| formula | symmetry | system | method | remark | result | measured |
|---|---|---|---|---|---|---|
| tetragonal In₂AlP₂Sb | I4̄m2 | (001) plane strained biaxially by +1.5% | GW (G0W0@PBE) | - | calculated band gap 0.75 eV | - |
| cubic CuMg | Pm3̄m | - | AM05 | - | density of electronic states g(E) within roughly 0.2 eV on either side of the Fermi level 0.297 states/eV per atom; average Fermi velocity 11.64 10⁵ m/s | - |
| rhombohedral GeSi₃C₄ | R3m | at p = 10 GPa | GGA-PBEsol | - | relative volume change -5.242 % | - |
| rhombohedral Ti₂RuFeO₆ | R3 | at p = 1.5 GPa | AM05 | - | calculated band gap 0.54 eV | - |
| cubic MgPb₂TeO₆ | - | - | GGA-PBEsol | - | atomic volume 12.7 Å³/atom | volume 12.79 Å³/atom (diffraction) |
| tetragonal LuYAl₂O₆ | P4/mmm | - | MACE-MPA-0 (machine-learned potential) | - | softest optical mode frequency at q = 0 (negative if unstable) -94.50 cm-1 | - |
| cadmium fluoride (CdF₂) | - | sheet, +3.2% uniaxial strain along the shortest lattice vector | r²SCAN | - | softest optical mode frequency at q = 0 (negative if unstable) 247.3 cm-1 | - |
| Li6PAs | P4/mmm | - | PET-OMAD-S (machine-learned potential) | - | ΔE_f -0.46 eV atom⁻¹ | - |
| hexagonal yttrium scandate (YScO₃) | P6₃/mmc | - | GLLB-SC | - | conduction-band effective mass 1.01 mₑ | - |
| rhombohedral AgAsSe₂ | R3̄m | at p = 2 GPa | r²SCAN | - | atomic volume 20.9 Å³/atom | AgAsSe2 (R-3m) at ambient pressure: volume 22.54 Å³/atom (diffraction) |
| rocksalt zirconium carbide | - | (110) plane strained biaxially by +1.6% | PET-MAD-S 1.6 (machine-learned potential) | - | strain energy 9.480 meV/atom; avg. in-plane stress (+ = tension) 7.134 GPa | - |
| Li6CuGa | P-6m2 | - | PET-OMAD-S (machine-learned potential) | - | softest optical mode frequency at q = 0 (negative if unstable) 69.69 cm-1 | - |
| tetragonal V₃PdCu₃Mg | P4mm | - | PET-MAD-S 1.6 (machine-learned potential) | without LO-TO splitting | highest Γ-point phonon frequency 358 cm-1 | - |
| Cu2O | Pn-3m | +3% uniaxial strain along [111] | PET-OMat-S (machine-learned potential) | without LO-TO splitting | highest Γ-point phonon frequency 640 cm-1 | unstrained Cu2O (cuprite, Pn-3m): highest zone-centre phonon 605 cm⁻¹ (single crystal, infrared reflectance with Kramers-Kronig transformation) |
| rhombohedral PbBeS₂ | R3m | - | MACE-MPA-0 (machine-learned potential) | - | ΔE_f -0.52 eV atom⁻¹ | - |
| rhombohedral TiSiC₂ | R3m | - | rSCAN | doubtful: it includes the strain energy of another functional's geometry | ΔE_f -0.21 eV atom⁻¹ | - |